Calculated properties

Q: What does LDA give for gray tin (Sn)?
A: The volume is 33.9 Å³ per atom.
As measured, Sn (Fd-3m) has a volume of 34.19 Å³/atom (diffraction).

Q: What does PBEsol give for VWRu$_2$O$_8$ (Cmmm, No. 65)?
A: The volume is 10.3 Å³ per atom.

Q: What does rVV10 give for HfGeTi2O8 (Pmm2) (-3% biaxial strain in the (001) plane)?
A: The volume is 11.3 Å³ per atom.

Q: What does SevenNet-l3i5 (machine-learned potential) give for MoW (Ama2, No. 40)?
A: The volume is 16.1 Å³ per atom.

Task: estimate the PBEsol result for HfTiSr$_2$O$_6$ (P4/mmm, No. 123).
Answer: volume 13.0 Å³ per atom

Q: What does GFN1-xTB (tight binding) give for SiSn (P3m1)?
A: The volume is 27.4 Å³ per atom.

Q: What does LDA give for CoCu2Sn (P-6m2) (remark: not the ground state)?
A: The volume is 14.8 Å³ per atom.

Task: estimate the LDA result for CsCl-type AuTi (remark: doubtful).
Answer: volume 16.3 Å³ per atom
Experiment gives it a volume of 17.23 Å³/atom (diffraction).